1. MgNi3Mn4O12 (Im-3): DFT-r2SCAN net magnetic moment 0.3 μB/atom
2. NiFe (P-6m2): revPBE net magnetic moment 1.6 μB/atom; vs observed: Fe0.5Ni0.5 (alloy, Fm-3m): saturation moment per atom = 1.65 μB (magnetisation)
3. L11 CoPt: DFT (LDA) net magnetic moment 1.1 μB/atom; vs observed: CoPt (P4/mmm): saturation moment per atom = 1.2 μB (magnetization)
4. spinel CoCr2O4 (Fd-3m): DFT-PBE net magnetic moment 0.4 μB/atom; vs observed: saturation moment per atom = 0.0257 μB (spinel)
5. Co9HgTlPb (I4mm): DFT-PBE net magnetic moment 1.1 μB/atom
6. FeNbAs2Cl2 (P-6m2), +2% biaxial strain in the (0001) plane, other dimensions held: DFT-PBE net magnetic moment 0.1 μB/atom
7. NaTiSSe (Pmm2), +1% biaxial strain in the (001) plane: DFT-HSE06 net magnetic moment 0.2 μB/atom
8. AgFeO2 (R-3m): LAK net magnetic moment 0.6 μB/atom